Compound  Space group  Case  Theory  Remark  Result  experiment
Lu2OF4  Pmc21, orthorhombic  site: Lu1  an estimate of Ce³⁺'s light (PBEsol ΔSCF and a learned potential's force constants, scaled to measurement)  -  estimated Eem (Ce³⁺, 5d→4f) 3.82 eV  -
β-UO2(SO4)  P21/c  -  r2SCAN meta-GGA  -  ΔEf -2.34 eV atom⁻¹  formation enthalpy -1845.6 kJ/mol (β, 298.15 K, solution calorimetry)
ordered In0.4Al0.6P  Cmc21, orthorhombic  -  evGW0 from r2SCAN  -  minimum direct band gap (evGW0) 2.86 eV  -
TcTa2B2  Pmmn, orthorhombic  (001) surface plane  RPBE  on (001), next to Tc  dissociation barrier of adsorbed N2 (RPBE) 1.06 eV; ETS for N2 dissociation in RPBE -0.10 eV; E_ads(dissociated N2, adjacent fragments, RPBE) -1.16 eV  -
Cs12O3Te2  P21/m, monoclinic  -  r2SCAN+rVV10  -  average volume per atom 47.9 Å³ per atom  -
LiCuMgSe2  P3m1  -  r2SCAN meta-GGA  -  magnetic moment 0.00 μB per atom  -
ZnNiSb  P4/nmm, tetragonal  (001) surface plane  RPBE  -  carbon adsorption energy calculated with the RPBE functional 3.85 eV; *CH3 adsorption energy ΔE from RPBE 0.96 eV; RPBE adsorption energy of C relative to that of CH3 2.89 eV  -
Ga2Ni3Ge  P6/mmm, hexagonal  -  r2SCAN meta-GGA  -  shear modulus 69 GPa; Young's modulus (Y) 179 GPa  -
Cu2TiSi2  I4/mmm, tetragonal  -  r2SCAN meta-GGA  -  K0 151 GPa  -
Lu3AsSe3  I4132, cubic  -  HSE06 hybrid DFT  -  calculated direct band gap 1.06 eV; calculated band gap with SOC 0.90 eV  -
MgLuLiN2  P3m1, trigonal  -  HSE06 hybrid DFT  -  calculated direct band gap 3.99 eV; calculated band gap with SOC 3.29 eV  -
Mg7PbAg16Ge8Se32  P-4, tetragonal  -  HSE06 hybrid DFT  -  calculated band gap with SOC 1.17 eV; ρ_calc 5.11 g cm⁻³; energy relative to competing phases 4 meV atom⁻¹  -
Au5Cu2Pt  P4/mmm, tetragonal  (112) surface plane  r2SCAN meta-GGA  -  E_vac − EF 5.18 eV  -
AlCd2AgS4  Pmn21, orthorhombic  v_{Ag}^{0}, Ag-rich  r2SCAN+rVV10  -  defect formation enthalpy ΔHf 1.48 eV  -
NiRuSb6  Pn-3  (201) surface, no spin  r2SCAN meta-GGA  -  surface energy γ 0.94 J m⁻²  -
Cr4GaB4  Pmmn  -  r2SCAN meta-GGA  -  max. atomic moment 0.75 μ_B; magnetisation μ0M 0.00 T; Fermi-level spin polarization magnitude 0.00 %; FM stabilisation energy against the most favourable competing order -31 meV per magnetic atom  -
Ta6Mn2Zn3O20  P1, triclinic  -  r2SCAN+U  -  magnetic moment 0.00 μB per atom  -
Ta8ZrGd7O32  C2, monoclinic  -  r2SCAN meta-GGA  -  K0 161 GPa  -
V2Nb2N5  I41/a, tetragonal  (001) surface plane  r2SCAN meta-GGA  -  E_vac − EF 3.63 eV  -
Al2Te2S  P-3m1  -  r2SCAN+rVV10  -  ΔEf -0.64 eV atom⁻¹  -
lithium bismuthate (LiBiO3)  Pnna, orthorhombic  -  r2SCAN+rVV10  -  ΔEf -1.39 eV atom⁻¹  -
Pt2BP7F24  R3m, rhombohedral  (21-31) surface plane  r2SCAN+rVV10  -  surface energy γ 0.11 J m⁻²  -
In3O4F  P-3  -  optB86b-vdW  -  ρ_calc 6.70 g cm⁻³; energy relative to competing phases 45 meV atom⁻¹  -
NiCa2Si2  C2/m, monoclinic  -  r2SCAN meta-GGA  -  magnetic moment 0.00 μB per atom  -
ZnThAsN  Pmmn, orthorhombic  -  r2SCAN meta-GGA  -  ΔEf -1.24 eV atom⁻¹  -
NiMgY2O6  P21/m, monoclinic  -  r2SCAN+U  -  calculated band gap Eg 0.55 eV  -
Pd5Ni2  I4/mmm, tetragonal  -  r2SCAN meta-GGA  -  ΔEf 0.01 eV atom⁻¹  -
CaFe2O4-type magnesium aluminate  -  -  r2SCAN meta-GGA  -  low-frequency dielectric constant 14.9  MgAl2O4 (spinel, Fd-3m): static permittivity 8.18 (single crystal, at 1 MHz, two-terminal with edge corrections)
wurtzite manganese(II) oxide  -  -  r2SCAN+U  -  average volume per atom 13.3 Å³ per atom  volume 13.26 Å³/atom (diffraction)
Ga2Te3  I-42d  -  r2SCAN+rVV10  -  ΔEf -0.37 eV atom⁻¹  Ga2Te3 (α, F-43m): formation enthalpy -239 kJ/mol
Zr6CsBCl14  Cmce, orthorhombic  -  r2SCAN+rVV10  -  ΔEf -2.17 eV atom⁻¹  -
Zn2HgSi3As6  C2, monoclinic  (30-2) surface plane  r2SCAN meta-GGA  -  surface energy γ 0.70 J m⁻²  -